Calculated properties

When Cu2HgCl3I in P1, no. 1 is calculated with HSE06, the highest Γ-point phonon frequency of the simulation cell is 226.8 cm-1. We ran PET-MAD-S 1.6 (machine-learned potential) on CsKScBiTe4 in P2/m, no. 10 and found that its B_0 is 29 GPa. When SrZnInCd2 in C2, no. 5 is calculated with PBEsol, the density of electronic states g(E) within roughly 0.4 eV on either side of the Fermi level is 0.465 states/eV per atom and the highest Γ-point phonon frequency of the simulation cell is 191.7 cm-1. We ran HSE06 on BaSrPdO2Se in I4/mmm and found that its atomic volume is 20.0 Å³ per atom. We ran r2SCAN+rVV10 on HgZn5Se6 in P3m1, no. 156 and found that its electron band mass is 0.10 mₑ. When In4Ga2P3Sb3 in Pmm2, no. 25 is calculated with HISS, the theoretical electronic band gap is 0.77 eV. When CsHg2InSe4 in I222, no. 23 is calculated with HSE06, the theoretical electronic band gap is 2.45 eV. When 1T-ZrTe2 in P-3m1 (+3% uniaxial strain along [1-100]) is calculated with LDA, the atomic volume is 28.7 Å³ per atom. We ran TM on Ta2WTi in F-43m, no. 216 and found that its atomic volume is 16.9 Å³ per atom. When PbZn3S4 in P-43m, no. 215 is calculated with HSE06 (remark: without LO-TO splitting), the highest optical phonon frequency at Γ is 302 cm-1. When MgS2 in Pa-3, no. 205 (biaxial ε_∥ = +2%, (001) plane) is calculated with PBEsol, the softest optical mode frequency at q = 0 (negative if unstable) is 111.9 cm-1, the average κ_L at room temperature is 8.438 W/mK and the direction-averaged lattice contribution to the thermal conductivity at room temperature with every element isotopically pure is 8.595 W/mK. We ran DD-r2SCANH on SnSTe in P2_1/c, no. 14 and found that its theoretical electronic band gap is 2.01 eV. We ran PBEsol on CsLiO in P4/nmm, no. 129 and found that its ΔH_f is -1.47 eV/atom. Experiment gives Cs2PoI6 (Fm-3m) a volume of 45.52 Å³/atom (diffraction). When Cs2PoI6 in I4/m, no. 87 is calculated with PET-MAD-S 1.6 (machine-learned potential), the atomic volume is 47.4 Å³ per atom. When KMgPCl6 in P312, no. 149 (biaxial ε_∥ = +3.6%, (10-10) plane) is calculated with r2SCAN, the softest optical mode frequency at q = 0 (negative if unstable) is 44.81 cm-1, the average electronic part of the relative permittivity is 2.970 and the static refractive index n(0) averaged over directions is 1.724. When NaAl2S3I in Cm, no. 8 is calculated with PET-MAD-S 1.6 (machine-learned potential), the softest optical mode frequency at q = 0 (negative if unstable) is 38.84 cm-1. We ran PBEsol on KCdSbI5Br in P1, no. 1 and found that its softest optical mode frequency at q = 0 (negative if unstable) is 20.80 cm-1, its average electronic part of the relative permittivity is 4.798 and its static refractive index n(0) averaged over directions is 2.190. We ran r2SCAN-L on SnGe3 in P3m1, no. 156 (under uniaxial strain of -3% in the [11-20] direction) and found that its density of electronic states g(E) within roughly 0.2 eV on either side of the Fermi level is 0.067 states/eV per atom, its strain energy per atom is 8.483 meV per atom and its applied uniaxial stress (σ > 0 for tension) is -3.157 GPa. We ran BEEF-vdW on Rb2BeO2 in I4/mmm, no. 139 (remark: without LO-TO splitting) and found that its highest optical phonon frequency at Γ is 1392 cm-1. We ran EV93 on Ruddlesden-Popper Ba2ZrO4 in I4/mmm (-4.5% biaxial strain in the (001) plane, other dimensions held) and found that its theoretical electronic band gap is 3.64 eV. When Li3YAs2 in P-3m1, no. 164 is calculated with mBEEF, the electron band mass is 0.34 mₑ. In experiments on unstrained MgTiO3 (R-3), the band gap is 3.7 eV (298 K). We ran r2SCAN0+SOC on magnesium titanium trioxide (MgTiO3) in Pnma, no. 62 (same cell size and shape as MgSiO3) and found that its theoretical electronic band gap is 5.35 eV. We ran HSE06 on Ga3PSb2 in I-4m2, no. 119 (at 1.5 GPa) and found that its theoretical minimum direct energy gap is 0.956 eV. When CaCd3O4 in Pm-3m, no. 221 is calculated with optB86b-vdW, the density of electronic states g(E) within roughly 0.2 eV on either side of the Fermi level is 0.112 states/eV per atom. Experimentally, unstrained Sn (α, Fd-3m) has a band gap of 0.0 eV (300 K). We ran MVS on alpha-elemental tin (biaxial ε_∥ = +3%, (001) plane) and found that its theoretical electronic band gap is 0.52 eV. We ran HSE06 on NaICl in P1 and found that its theoretical minimum direct energy gap is 3.273 eV, its Voigt–Reuss–Hill shear modulus is 3.61 GPa, its E_Hill is 9.79 GPa, its Hill-averaged Poisson ratio is 0.356, its longitudinal wave speed c_L in a polycrystal is 2.314 km/s and its polycrystalline transverse sound velocity is 1.095 km/s. When In4Ga3P3As4 in R3m, no. 160 (under uniaxial strain of -1.5% in the [0001] direction) is calculated with r2SCAN, the a-axis length is 4.137 Å, the unit-cell edge length c is 69.89 Å, the theoretical density is 5.103 g/cm^3, the mean nearest-neighbor separation is 2.471 Å, the shortest bond length from As to its first coordination sphere is 2.426 Å and the maximum first-shell As–neighbour separation r_max is 2.623 Å. When Mn5Ga in Cmmm, no. 65 is calculated with PET-OMat-S (machine-learned potential), the softest optical mode frequency at q = 0 (negative if unstable) is 155.7 cm-1. When BaZnOSe in P3m1, no. 156 is calculated with PBEsol, the ΔH_f is -1.76 eV/atom. Measurements on unstrained YGa2 (C32, P6/mmm) find a band gap of 0 eV (a metal, no gap). We ran BLYP on YGa2 in P6_3/mmc, no. 194 (same cell size and shape as CaGa2) and found that its theoretical electronic band gap is 0.00 eV. We ran SG4 on Zn2ScAl3O8 in R-3m, no. 166 (remark: without LO-TO splitting) and found that its highest optical phonon frequency at Γ is 708 cm-1. When titanium tin carbide (Ti2SnC) in R3m, no. 160 (same cell size and shape as Ti2GaC) is calculated with LDA, the density of electronic states g(E) within roughly 0.2 eV on either side of the Fermi level is 0.416 states/eV per atom and the average electron speed at the Fermi level is 4.602 10⁵ m/s.